crystal & symmetry & case & functional & remark & result & lab value \\
\hline
wurtzite zinc telluride & - & - & DFT (PBEsol) & - & a 4.281 angstrom; lattice parameter c 7.045 angstrom; mass per unit volume 5.732 g/cc; nearest-neighbor distance averaged over all atoms 2.627 angstrom & a = 4.31, c = 7.09 Å (hexagonal high-temperature form, high-temperature form, above 430 C); ZnTe (zincblende, F-43m): density = 5.72 g/cm³ (300 K) \\
Ag5CuGe2 & Pm & - & LAK & doubtful: the k-mesh, or the interpolation on it, may be too coarse & DOS near EF (about ±0.2 eV) 0.254 states/eV per atom & - \\
Ti6GaSb & P-6m2 & under an applied pressure of 5 GPa & r2SCAN+rVV10 & - & computed VBM–CBM gap 0.00 eV & - \\
GeSi11 & P-4m2 & biaxial ε∥ = +1.2%, (001) plane & HSEsol & - & computed VBM–CBM gap 0.87 eV & - \\
ZrPtS4 & P2/m & - & PBE+D3(BJ)-ATM & - & computed VBM–CBM gap 0.61 eV & - \\
AlBNP & P3m1 & biaxial ε∥ = -1%, (0001) plane & PET-OMat-S (machine-learned potential) & without LO-TO splitting & highest phonon wavenumber at q = 0 (without LO–TO splitting) 848 cm^-1 & - \\
KTiSe2 & R3m & biaxial ε∥ = -3%, (0001) plane & PET-OMat-S (machine-learned potential) & - & V/N 23.5 Å^3/atom & - \\
Co2Ni2SnGe & P3m1 & - & DFT (PBEsol) & - & DOS near EF (about ±0.2 eV) 0.884 states/eV per atom; spin polarization near the Fermi level -7.07 %; largest atomic spin magnetic moment 0.128 Bohr magnetons & - \\
Li8HfO6 & R-3 & +1% [0001] uniaxial strain & DFT (PBE) & - & V/N 9.0 Å^3/atom & - \\
Mg2FeNbO6 & P21/m & - & PBE+U & - & magnetic moment 0.00 μB per atom & - \\
Zr3Mo2N5 & R-3m & -1.5% (0001) biaxial strain, out-of-plane dimension fixed & PET-MAD-S 1.6 (machine-learned potential) & - & total energy per atom referenced to zero strain 9.335 meV atom⁻¹; average in-plane normal stress (+ tensile, − compressive) -9.030 GPa & - \\
Ge2Ga2O5 & P-3m1 & - & rev-vdW-DF2 & - & computed min. direct gap 0.970 eV & - \\
hexagonal BTO & - & - & DFT (PBEsol) & - & V/N 13.0 Å^3/atom & volume = 13.21 Å³/atom (296 K, diffraction) \\
hafnium ditelluride & P-3m1 & - & DFT-LDA & - & DOS near EF (about ±0.2 eV) 0.309 states/eV per atom; mean carrier speed at the Fermi energy 5.480 10⁵ m/s & - \\
CdZn5S6 & P3m1 & - & PET-OMAD-S (machine-learned potential) & - & shear modulus (VRH average) 29.55 GPa; isotropic Young's modulus in the Voigt–Reuss–Hill (VRH) scheme 77.89 GPa; c11 110.4 GPa; c12 53.84 GPa; c13 43.53 GPa; c33 141.0 GPa & - \\
WZrTe4 & P21/m & - & PBE+D3(BJ) & - & mean bond length between the Zr site and its 8 nearest neighbours 3.056 angstrom & - \\
zinc-blende SiGe & - & - & SCAN & - & computed min. direct gap 2.096 eV & - \\
Co3NiSi8 & Cmmm & - & DFT (r2SCAN) & - & DOS near EF (about ±0.4 eV) 0.254 states/eV per atom & - \\
RuNbN2 & P4/mmm & under an applied pressure of 9 GPa & DFT (PBE) & - & a 3.076 angstrom; lattice parameter c 4.281 angstrom; mass per unit volume 9.097 g/cc; nearest-neighbor distance averaged over all atoms 2.141 angstrom; shortest Ru nearest-neighbour distance 2.141 angstrom; longest center-to-vertex distance in the Ru coordination polyhedron 2.175 angstrom & - \\
Mg2SnSiN4 & I-4 & -1.6% [001] uniaxial strain & DFT (PBE) & - & a 4.772 angstrom; lattice parameter c 8.746 angstrom; mass per unit volume 4.193 g/cc; nearest-neighbor distance averaged over all atoms 1.896 angstrom; shortest Mg nearest-neighbour distance 2.088 angstrom; longest center-to-vertex distance in the Mg coordination polyhedron 2.137 angstrom & - \\
WTi3S3Se5 & Pm & - & PBE+D3(BJ) & - & DOS near EF (about ±0.4 eV) 0.515 states/eV per atom & - \\
InAlO3 & C2/m & - & DFT (PBEsol) & - & a 11.22 angstrom; unit cell dimension b 3.058 angstrom; lattice parameter c 6.569 angstrom; mass per unit volume 5.772 g/cc; nearest-neighbor distance averaged over all atoms 1.931 angstrom; cell angle beta (conventional cell) 104.2 deg & - \\
In3P2Sb & P3m1 & - & PET-OMAD-S (machine-learned potential) & - & lowest q = 0 optical phonon frequency ν_opt (minus sign if imaginary) 38.45 cm^-1 & - \\
ScTaMo2 & P2/m & - & DFT (PBE) & - & computed VBM–CBM gap 0.00 eV & - \\